DFT results

cubic barium metastannate, biaxially strained by +1.2% in the (110) plane / PET-OMAD-S (machine-learned potential) (remark: without LO-TO splitting) / highest-frequency Γ mode without LO–TO splitting 597 1/cm [observed: BaSnO3 (cubic perovskite, Pm-3m): highest zone-centre phonon = 723 cm⁻¹ (single crystal, LO3 mode, flux-grown, far-IR spectroscopy)]
tetragonal PbSnS2 in P4/mmm, #123, applied [110]–[001] shear of +1.5% / PBEsol / E_strained − E_unstrained 0.330 meV per atom / tangential stress 0.287 GPa
Ti3VAl2C2 in P3m1, -1% biaxial strain in the (0001) plane / TPSS / calculated bandgap energy 0.00 eV
orthorhombic Sn2LiC4 in Amm2, #38 / PBE / heat of formation 0.68 eV per atom
rhombohedral SnSi6C7 in R3m, #160, biaxially strained by +3% in the (0001) plane / LAK / calculated minimum direct band gap 3.263 eV
Ni3Sn4 in C2/m / PET-OMAD-S (machine-learned potential) / average volume per atom 17.4 Å³ per atom [observed: volume = 17.86 Å³/atom (diffraction)]
wurtzite boron monophosphide, at 2.5 GPa / HSE06@PBE / calculated bandgap energy 1.52 eV [observed: BP (F-43m) at ambient pressure: band gap = 2.1 eV]
defect chalcopyrite CdIn2Te4 in I-4, +1.6% uniaxial strain along [001], other dimensions held / PBEsol / calculated bandgap energy 0.78 eV [observed: unstrained CdIn2Te4 (I-4): band gap = 1.15 eV (293 K, indirect, unpolarized, optical absorption)]
rhombohedral TaNaS3 in R3c, #161 / PBE (remark: doubtful: the cell is unstable against strain in DFT) / C11 91.44 GPa / C12 49.95 GPa / C13 33.52 GPa / C33 66.64 GPa / C44 -0.76 GPa
monoclinic yttrium orthotantalate in P2_1, #4 / PBEsol / frequency of the lowest Γ-point optical mode (negative values denote imaginary frequencies) 121.1 1/cm
tetragonal Pt2SrAs2 in P4/nmm, #129, biaxially strained by -0.8% in the (100) plane / PBEsol / c 9.892 Å / mass density 10.70 g/cc / mean nearest-neighbour (NN) spacing 2.655 Å / minimum first-shell coordination distance d_min of As 2.463 Å / longest As–X distance (X = first-shell neighbor) 2.579 Å / out-of-plane strain normal to (100) 1.002 %
tetragonal Hf2PbSrO6 in P4/mmm, #123 / r2SCAN / calculated bandgap energy 3.74 eV
trigonal NbHfTiN3 in P3m1, #156 / PBE / electronic DOS in a window of about ±0.2 eV centered on the Fermi energy 0.390 states/eV per atom
Cu3Au-type Cu3Pd / PBEsol (remark: doubtful) / average v_F 6.923 10⁵ m/s
L12 Fe3Pd in Pm-3m / SevenNet-0 (machine-learned potential) / heat of formation -0.03 eV per atom
orthorhombic AlGaZnO4 in Imma, #74 / HSE06@PBE / calculated minimum direct band gap 5.074 eV
tetragonal Nb3W in P4/mmm, #123, biaxially strained by +1.6% in the (100) plane / PW91 / calculated bandgap energy 0.00 eV
Ga4Sb3As in Cm / PBE / average volume per atom 28.4 Å³ per atom
trigonal ordered Ge0.875Si0.125 in P3m1, #156 / PBE / average volume per atom 23.4 Å³ per atom
cubic Ga3Li in Pm-3m, #221 / PBEsol (remark: without LO-TO splitting) / highest-frequency Γ mode without LO–TO splitting 317 1/cm
rhombohedral AgKO in R3m, #160 / MACE-MPA-0 (machine-learned potential) / C11 36.42 GPa / C12 30.98 GPa / C13 27.72 GPa / C33 37.81 GPa / C44 9.46 GPa
Pd3Bi2Te2 in R-3m / PBEsol / mass density 10.59 g/cc / mean nearest-neighbour (NN) spacing 2.734 Å / lattice parameter a 5.920 Å / c 15.38 Å / ⟨d_NN⟩ (Te site, 3-fold coordination) 2.619 Å
RbCuAl2O4 in P-6m2, at 9 GPa / PBE / calculated bandgap energy 0.00 eV
orthorhombic ordered In0.8Ga0.2Sb in Imm2, #44, applied [010]–[100] shear of +3.6% / PBEsol / E_strained − E_unstrained 1.926 meV per atom / tangential stress 0.530 GPa